Calculated properties

CaBe2N2 (space group I4/mcm, tetragonal) | DFT-HSE06 | theoretical band gap: 3.71 eV
SrAl2S4 (space group Cccm) | DFT-HSE06 | theoretical band gap: 5.00 eV
WHg7As16 (space group P1, triclinic) | DFT-HSE06 | theoretical band gap: 0.00 eV
Pb15Tm8GeSb8O48 (space group P1, triclinic) | r2SCANh (remark: 4f levels left out) | theoretical band gap: 3.74 eV
CaMg4Zn (space group Pmma, orthorhombic) | DFT-r2SCAN | theoretical band gap: 0.00 eV
Ca7PdSn16O32 (space group Cm, monoclinic) | DFT-HSE06 | theoretical band gap: 1.88 eV
SrLaMgTaO6 (space group P2_1, monoclinic) | DFT-HSE06 | theoretical band gap: 5.88 eV
Pm16CrSe7O48 (space group P-1, triclinic) | DFT-r2SCAN (remark: 4f levels left out) | theoretical band gap: 1.11 eV
KAl(SO4)2 (space group P-3m1, trigonal) | DFT-HSE06 | theoretical band gap: 7.81 eV
Ba3Ta2O8 (space group I4_1/a, tetragonal) | DFT-HSE06 | theoretical band gap: 5.49 eV
VBO4 (space group I-4) | an optimally tuned hybrid | theoretical band gap: 5.41 eV
TlHgSe (space group C2/m, monoclinic) | DFT-r2SCAN | theoretical band gap: 0.68 eV
Na2HgSiTe4 (space group I-42m, tetragonal) | DFT-HSE06 | theoretical band gap: 0.85 eV
wurtz-kesterite Li2ZnSnS4 | DFT-HSE06 | theoretical band gap: 3.37 eV [measured: band gap 2.87 eV (powder, diffuse reflectance)]
orthorhombic SnWO4 | DFT-HSE06 | theoretical band gap: 2.39 eV [measured: band gap 1.7 eV (α, approximate)]
Pb4Bi2Se7 (space group C2/m, monoclinic) | HSE06 with spin-orbit coupling | theoretical band gap: 0.09 eV